Calculated properties

According to DFT-r2SCAN, OsIr2B2 in I4/mmm has a mean atomic volume of 11.2 Å³/atom. At the DFT-r2SCAN level, MgCo2P2 in I4/mmm shows a calculated energy band gap of 0.00 eV. At the DFT-r2SCAN level, AgSn2Y5 in No. 63 shows a mean atomic volume of 28.3 Å³/atom. According to RPBE, rocksalt yttrium monotelluride in No. 225 (compare: structure) has a RPBE equilibrium volume of 30.15 Å³/atom and an energy of formation E_f at the RPBE level of -1.266 eV/atom. Measurements on YTe (Fm-3m) find a volume of 28.30 Å³/atom (diffraction). At the r2SCAN, harmonic level, Ca3Si4 in No. 71 shows a lowest Γ-point optical phonon frequency (r2SCAN, negative if imaginary) of 62 cm⁻¹, a r2SCAN wavenumber of the highest optical mode at Γ excluding the non-analytical term of 444 cm⁻¹, a lowest cell-doubling phonon frequency (r2SCAN, negative if imaginary) of -102 cm⁻¹, a r2SCAN imaginary soft-mode frequency (most negative value, 0 if none) of -102 cm⁻¹ and a r²SCAN maximum phonon frequency ω_max of 444 cm⁻¹. According to DFT-r2SCAN, PdPt5Sn2 in I4mm has a mass per unit volume of 16.86 g/cm^3, a signed distance to the hull of all other phases (positive above) of 0 meV atom⁻¹, a cohesive energy (E_coh) of 5.30 eV/atom and a density of states at the Fermi energy of 0.26 per eV per atom. According to DFT-r2SCAN, CN|Si4|CH3 at −2.5% strain with 22×10¹² electrons per cm² has a Stark-induced change in the band gap of -38 meV, a gate voltage of -1.67 V and a gate-stack CET of 1.74 nm. According to DFT-r2SCAN, PaRuSi2 in Cmcm has a mean atomic volume of 17.3 Å³/atom.